Calculated properties

CaC2-type BaO2 (+2% [100] uniaxial strain) was studied in PET-OMat-S (machine-learned potential), where its volume equals 17.4 Å^3/atom. Measurements on unstrained BaO2 (I4/mmm) find a volume of 16.52 Å³/atom (diffraction).

TaNbFe4In2 (R-3m) (+1.2% biaxial strain in the (0001) plane) was studied in GGA-PBE, where its volume equals 14.6 Å^3/atom.